DFT results

vacancy-ordered double perovskite SnCs₂I₆
functional: the RPA on formation and cohesion (on r²SCAN's orbitals)
remark: from white Sn
formation energy by the RPA: -1.09 eV per atom

monoclinic SnLiSe₂ (space group Cm, No. 8), (111̄)-oriented surface
functional: r²SCAN+rVV10
surface energy: 0.42 J/m2

Na2CdCl4 (space group Pbam)
functional: r²SCAN+rVV10
energy of formation: -1.84 eV/atom

monoclinic BiYO₄ (space group P2/c, No. 13)
functional: r2SCAN
volume: 13.2 Å³/atom

Fe19Si12O48 (space group P-1)
functional: r²SCAN+U+rVV10
bulk modulus: 136 GPa

monoclinic In₂Cu₂Se₃S (space group C2, No. 5)
functional: r2SCAN
density: 5.49 g/cm³
energy above competing phases: 2 meV/atom
cohesive energy: 3.47 eV/atom

orthorhombic SnCu₂Se₂S (space group Cmc2₁, No. 36), (010)-oriented surface
functional: r2SCAN
work function: 5.10 eV

monoclinic TiZrC (space group C2/m, No. 12)
functional: r²SCAN+DMFT at 600 K with a fixed double counting
magnetic ions' share of the states at the poorer edge of the gap by DMFT, taken as 0 if there is no gap or a wide band sets it: 0.00 %

tetragonal RhMg₂ (space group I4/mmm, No. 139)
functional: optB86b-vdW
volume: 16.9 Å³/atom

orthorhombic ZrSbSe (space group Immm, No. 71)
functional: HSE06
theoretical band gap: 0.00 eV

orthorhombic Zr₂La₂O₇ (space group Cmc2₁, No. 36)
functional: r2SCAN
net moment: 0.00 μB/atom

orthorhombic AlCuNi (space group Cmcm, No. 63)
functional: r2SCAN
density: 7.04 g/cm³
energy above competing phases: 35 meV/atom
states at Fermi level: 0.26 per eV per atom

tetragonal Ni₆SiB (space group P4/mmm, No. 123)
functional: r2SCAN
remark: the magnetic order is undecided
largest atomic moment: 0.43 μB
magnetisation: 0.20 T
size of the spin polarisation at Fermi level: 66 %
lead of parallel spins over the best other order: 1 meV per magnetic atom

monoclinic Y2O3 (space group C2/m)
functional: derived from r²SCAN and from diffusion Monte Carlo on cohesion (with LDA's fixed nodes)
cohesive energy per volume by diffusion Monte Carlo: 0.530 eV/Å³

Ga3TiN4 (space group Pm-3m)
functional: r2SCAN
bulk modulus: 236 GPa

monoclinic FeAsS (space group P2₁/c, No. 14), (100)-oriented surface, no spin
functional: r2SCAN
surface energy: 1.18 J/m2

monoclinic RbLaSe₂O₆ (space group C2/c, No. 15), (221̄)-oriented surface
functional: r²SCAN+rVV10
remark: perhaps lowered by a distortion
surface energy: 0.48 J/m2

orthorhombic ordered Cd₀.₈Zn₀.₂Se (space group Cmc2₁, No. 36), (010)-oriented surface
functional: r²SCAN+rVV10
surface energy: 0.44 J/m2

Mn3Pt (space group P63/mmc), (30-31) surface
functional: r2SCAN
surface energy: 1.68 J/m2

tetragonal SnMnNa₂S₄ (space group I4̄, No. 82)
functional: HSE06
energy of formation: -1.01 eV/atom

rhombohedral Al₂Li₃ (space group R3̄m, No. 166)
functional: HSE06
bulk modulus in HSE06: 40 GPa
shear modulus in HSE06: 36 GPa
Young's modulus in HSE06: 84 GPa

triclinic Gd(C₆H₄O₃N)(SO₄)·2H₂O (space group P1̄, No. 2), (010)-oriented surface
functional: r²SCAN+rVV10
ionization energy: 6.60 eV

cubic Ru₂Mg₃ (space group P4₁32, No. 213)
functional: r2SCAN
volume: 16.5 Å³/atom
observed: volume = 16.68 Å³/atom (293 K, diffraction)

cubic LiCs₂SbCl₆ (space group Fm3̄m, No. 225), (110)-oriented surface
functional: r2SCAN
surface energy: 0.17 J/m2

tetragonal Cu₃Se₂ (space group P4̄2₁m, No. 113)
functional: r2SCAN
mean voltage with Li down to 0.05 V: 1.42 V
capacity for Li down to 0.05 V: 423 mAh/g
change of volume with Li down to 0.05 V: 93 %

trigonal Zn₂SrAs₂ (space group P3̄m1, No. 164)
functional: r2SCAN
volume: 22.4 Å³/atom

trigonal Pt₂Ba₅O₉ (space group P321, No. 150), (213̄0)-oriented surface
functional: r2SCAN
remark: may be polar
surface energy: 0.86 J/m2

tetragonal La₂BaS₄ (space group I4̄2d, No. 122)
functional: HSE06
energy of formation: -2.40 eV/atom

LiVN2 (space group Pna21)
functional: r2SCAN
net moment: 0.00 μB/atom

orthorhombic ZnBa₂P₂ (space group Ibam, No. 72)
functional: r²SCAN+rVV10
energy to give off solid Zn: 0.59 eV per Zn atom

Hf2MoIn (space group Fm-3m)
functional: r2SCAN
net moment: 0.00 μB/atom

trigonal RuTiBiO₆ (space group P312, No. 149)
functional: r2SCAN
volume: 12.6 Å³/atom